DFT results

crystal	space group	theory	remark	highest Γ-point phonon frequency [cm-1]	lab value
GeSSe	P3m1	LDA	without LO-TO splitting	353	-
InSb	P4/mmm	PBEsol	without LO-TO splitting	83	InSb (F-43m): highest zone-centre phonon 184.8 cm⁻¹
AuCu3-type LaSn₃	-	rev-vdW-DF2	without LO-TO splitting	133	-
HfSi₂	Fddd	CHGNet 0.3.0 (machine-learned potential)	without LO-TO splitting	281	-